DFT results

AgO (P42/mmc) | GGA-PBE | density of states within about 0.2 eV of the Fermi level 0.431 states/eV per atom | mean Fermi velocity 3.669 10⁵ m/s
epsilon-V$_{4}$Ag$_{2}$O$_{11}$ (C2/m, monoclinic) | GGA-PBE | volume 13 Å³ per atom [measured: volume = 12.13 Å³/atom (diffraction)]
CaCu5-type Co$_{5}$La | AM05 | volume 14 Å³ per atom [measured: volume = 14.96 Å³/atom (diffraction)]
4H diamond (C) (P6$_{3}$/mmc, hexagonal) | MEAM (force field) | bulk modulus 444 GPa [measured: C (diamond, Fd-3m): bulk modulus = 443 GPa (298 K)]
W$_{4}$Se$_{5}$Te$_{3}$ (P3m1, trigonal) | DFT-LDA (remark: doubtful: it includes the strain energy of another functional's geometry) | energy of formation -0.4 eV per atom
SrCaPb2Se6 (I-42m) | MACE-MPA-0 (machine-learned potential) | volume 32 Å³ per atom
SnSi$_{3}$ (R3m, rhombohedral), +0.5% strain applied along the [11$\bar{2}$0] axis | GGA-PBEsol (remark: without LO-TO splitting) | top optical phonon 463 cm⁻¹
SrFCl (P4/nmm), on the lattice of BaFCl | GGA-PBEsol (remark: doubtful) | static permittivity 27 [measured: unstrained SrFCl (P4/nmm): static permittivity = 8.2 (in the basal plane)]